Experiment gives unstrained NiTa2O6 (P42/mnm) a volume of 11.33 Å³/atom (diffraction). NiTa2O6 (P-1) (-2% (001) biaxial strain) was studied in PET-OMat-S (machine-learned potential), where its volume equals 12.6 Å^3/atom. RuCo2NiSi8 (P2/m) (+0.5% (001) biaxial strain) was studied in PET-OMat-S (machine-learned potential), where its volume equals 13.7 Å^3/atom. Within r²SCAN, rock salt CaSe is found to have a volume of 26.3 Å^3/atom. As measured, unstrained Al2Cu (I4/mcm) has a volume of 14.96 Å³/atom (diffraction). Within GGA-PBE, fluorite-type Al2Cu (Fm-3m) (-1.5% (001) biaxial strain) is found to have a volume of 15.9 Å^3/atom. In experiments on BaSe (Fm-3m) at ambient pressure, the volume is 35.94 Å³/atom (diffraction). Within vdW-DF2, rock-salt BaSe (Fm-3m) (at 1 GPa) is found to have a volume of 38.4 Å^3/atom. When SiC (P3m1) is measured, the volume is 10.34 Å³/atom (diffraction). Within PBE+D3(BJ), 10H-SiC (P3m1) is found to have a volume of 10.3 Å^3/atom. Experimentally, NbN (P63/mmc) has a volume of 10.55 Å³/atom (diffraction). Within DFT-LDA, delta′-NbN (P63/mmc) is found to have a volume of 10.5 Å^3/atom. CoNiCuAl3 (Cmcm) was studied in r²SCAN+rVV10, where its volume equals 12.1 Å^3/atom. Within PET-OMAD-S (machine-learned potential), PdCuNiSn (F-43m) is found to have a volume of 14.1 Å^3/atom. Within MACE-MPA-0 (machine-learned potential), BaSrZr2O6 (P4/mmm) is found to have a volume of 15.1 Å^3/atom. NaBaIn2GaP4 (P-42m) (-1.5% uniaxial strain along [001]) was studied in PET-MAD-S 1.6 (machine-learned potential), where its volume equals 27.6 Å^3/atom. Within PET-MAD-S 1.6 (machine-learned potential), HfSnO4 (R-3m) (at 7.5 gigapascals) is found to have a volume of 10.5 Å^3/atom.